Calculated properties

| crystal | symmetry | case | lab value | theory | remark | result |
|---|---|---|---|---|---|---|
| Al₂BP₃ | I-4m2, #119 | shear strain of +2.25% between the [001] and [110] directions | - | HSE06 hybrid DFT | - | calculated band-gap energy 1.67 eV |
| CoIn₄ | Pm-3m, #221 | - | - | DFT (PBEsol) | - | intraband plasma frequency ωp (isotropic average) 4.545 eV; bulk resistivity × MFP, directional mean 15.87 10⁻¹⁶ Ω m²; isotropic Poisson ratio (VRH) 0.339; polycrystalline longitudinal sound velocity 3.634 km s⁻¹; polycrystalline transverse sound velocity 1.794 km s⁻¹; θD from the mean sound velocity 208.6 K |
| DyRuSi₃ | I4mm, #107 | - | - | LDA+U | - | net spin moment 1.00 μB/atom |
| Ca₅MgSSe₅ | Cm, #8 | - | - | HSE06 hybrid DFT | doubtful: it includes the strain energy of another functional's geometry | energy relative to the composition-weighted average of Mg₆SSe₅ and Ca₆SSe₅ in their C2/m forms 20.44 meV atom⁻¹ |
| La₃FeSb | P4mm, #99 | - | - | r2SCAN meta-GGA | - | unit cell dimension a 5.290 angstrom; cell length c 5.146 angstrom; calculated density 6.852 g/cc |
| CdSnSe₂ | P4/mmm, #123 | - | - | HSE06 hybrid DFT | - | wavenumber of the lowest-lying optical phonon at the Brillouin zone centre (negative if imaginary) 24.15 cm^-1 |
| Ni₃As₂O₈ | P-1, #2 | - | Ni3As2O8 (Cmce): volume = 10.51 Å³/atom (diffraction) | r2SCAN meta-GGA | - | volume 11.7 Å3/atom |
| TlPbI₃ | I4/mcm, #140 | - | TlPbI3 (perovskite-like): band gap = 2.3 eV | r2SCAN+rVV10 | - | calculated band-gap energy 1.91 eV |